1. C6H6BNO4 in P2_1/c, No. 14: r²SCAN+rVV10 cell volume per atom 9.6 Å^3/atom [experimental value: volume 10.21 Å³/atom (150 K, diffraction)]